Calculated properties

Within DFT-r2SCAN, RbLi2YF6 (P4/mmm) is found to have an atomic volume of 11.3 Å^3/atom.

LuTiF6 (Fm-3m) was studied in DFT-r2SCAN, where its highest magnetic moment on any atom equals 0.71 Bohr magnetons, its saturation magnetic polarisation Js equals 0.00 T and its energy gain of the FM state over the most stable alternative spin configuration equals -1 meV per magnetic atom.

DyTl (P4/mmm) was studied in DFT-PBE (remark: 4f levels left out), where its computed electronic band gap equals 0.00 eV.

Within an optimally tuned hybrid with spin-orbit coupling, CsNa3TiS4 (P-43m) is found to have a computed electronic band gap of 5.29 eV.

NbNiB (Pnma) was studied in DFT-r2SCAN, where its atomic volume equals 10.9 Å^3/atom. When NbNiB (Cmcm) is measured, the volume is 11.41 Å³/atom (diffraction).

Within r2SCAN+rVV10, Rb2Ni3Se4 (Fmmm) is found to have an atomic volume of 24.0 Å^3/atom.

Within DFT-PBE, MgNi2Cl6 (Fdd2) is found to have a magnetic moment of 0.00 μB/atom.

Within DFT-HSE06, Ba2HfReO6 (P4/mmm) is found to have a magnetic moment of 0.00 μB/atom.

ZnCN2 (Fdd2) was studied in r2SCAN+rVV10, where its bulk modulus K equals 73 GPa.

LuOF (P21/c) was studied in DFT-HSE06, where its magnetic moment equals 0.00 μB/atom.

Within DFT-PBE, GeB2O5 (P-421m) is found to have a computed electronic band gap of 4.05 eV.

Within DFT-PBE, Cs3AcBr6 (P21/c) is found to have an atomic volume of 49.6 Å^3/atom.

Within DFT-r2SCAN, Cs2ZrO3 (Cmcm) is found to have an atomic volume of 21.8 Å^3/atom.

CaCrCl4 (I4/mcm) (double counting: following, kelvin: 600) was studied in PBEsol+DMFT at 600 K, where its mean persistent Cr moment (DMFT) equals 4.0 Bohr magnetons.

Within DFT-r2SCAN, KLi2AlF6 (P312) is found to have a ΔHf of -3.46 eV per atom.

Rb3InS3 (C2/m) was studied in r2SCAN+rVV10, where its energy release (−ΔE) on reactive uptake of O2 equals 5.21 eV per molecule and its first-step gravimetric O2 capacity equals 13.7 %.

Within DFT-r2SCAN, β-CeZnPO is found to have a D_calc of 5.84 g/cm^3, a formation energy with respect to competing phases of -73 meV atom⁻¹ and a cohesive energy of 4.96 eV per atom.

Li2UN2 (I41/amd) was studied in DFT-PBE, where its D_calc equals 8.07 g/cm^3, its formation energy with respect to competing phases equals 189 meV atom⁻¹, its cohesive energy equals 4.77 eV per atom and its N(EF) equals 0.93 per eV per atom.

Within DD-r2SCANH with spin-orbit coupling, RbSrCl3 (P4/mmm) is found to have a computed electronic band gap of 6.97 eV.

RbMgP (P4/nmm) was studied in G0W0 with the Bethe-Salpeter equation (from r2SCAN), where its computed optical energy gap from BSE on top of G0W0 equals 2.64 eV, its energy of the lowest-lying direct excitonic state at the G₀W₀+BSE level equals 2.72 eV and its computed electron–hole binding energy counted in the optical gap E_opt equals 0.18 eV.

KAgAuP3 (Cc) was studied in r2SCAN+rVV10, where its D_calc equals 5.74 g/cm^3, its formation energy with respect to competing phases equals 60 meV atom⁻¹ and its cohesive energy equals 3.35 eV per atom.

YbHO (F-43m) was studied in DFT-PBEsol, where its f → unoccupied band transition energy within Hubbard-I equals 6.9 eV.

LiCr2F6 (P42/mmc) was studied in r2SCAN+U (remark: the magnetic order is undecided), where its highest magnetic moment on any atom equals 2.82 Bohr magnetons and its saturation magnetic polarisation Js equals 0.00 T.

SmFeO3 (R3c) was studied in DFT-r2SCAN, where its atomic volume equals 11.7 Å^3/atom. When SmFeO3 (Pnma) is measured, the volume is 11.64 Å³/atom (296 K, diffraction).